Simulation summary

With r²SCAN+rVV10, we obtain for NiFeTe in P-3m1 a bulk modulus of 53 GPa.
Calculations on Zr3Au3Cu2 in P-62m with SevenNet-l3i5 (machine-learned potential) (remark: doubtful: it relaxed to a cell whose proportions differ from the given one's by over 8%) yield a bulk modulus of 119 GPa.
Calculations on RuNi<sub>3</sub>Ir<sub>12</sub> in Immm with PET-OMat-S (machine-learned potential) yield a bulk modulus of 305 GPa.
With r2SCAN meta-GGA, we obtain for Ti2PdSiGe in Pmc21 a bulk modulus of 158 GPa.
Calculations on Hf2NiGeSi in C2/m with SevenNet-l3i5 (machine-learned potential) yield a bulk modulus of 163 GPa.
With GGA-PBEsol, we obtain for Ti<sub>2</sub>ScN<sub>3</sub> in Immm a bulk modulus of 269 GPa.
With GGA-PBEsol, we obtain for Zn<sub>2</sub>RuZr<sub>3</sub> in P4/mmm a bulk modulus of 138 GPa.
With PET-MAD-S 1.6 (machine-learned potential), we obtain for ordered Hg<sub>0.4</sub>Zn<sub>0.6</sub>Se<sub>0.2</sub>Te<sub>0.8</sub> in R3m a bulk modulus of 45 GPa.
Calculations on ordered Cd<sub>0.25</sub>Hg<sub>0.5</sub>Zn<sub>0.25</sub>S in P3m1 with GGA-PBEsol yield a bulk modulus of 63 GPa.
With EAM (force field), we obtain for CuCo<sub>2</sub>Ti<sub>3</sub> in P4/mmm a bulk modulus of 123 GPa.
Calculations on AgRhSr<sub>2</sub>N in P4/mmm with HSE06 hybrid DFT yield a bulk modulus of 66 GPa.
Calculations on AgAuPdCa in I-4m2 with PET-OMat-S (machine-learned potential) yield a bulk modulus of 81 GPa.
With MACE-MPA-0 (machine-learned potential), we obtain for Al<sub>3</sub>CuCo<sub>2</sub> in P4/mmm a bulk modulus of 167 GPa.
With SevenNet-0 (machine-learned potential), we obtain for Hf6MnZn5 in Immm a bulk modulus of 118 GPa.
Experimentally, GeO2 (Pbcn) has a bulk modulus of 256 GPa (powder, diamond-anvil X-ray diffraction). With rigid-ion Morse (force field), we obtain for α-PbO2-type GeO2 in Pbcn a bulk modulus of 277 GPa.
With GGA-PBEsol, we obtain for PdBaTe in I4<sub>1</sub>md a bulk modulus of 60 GPa.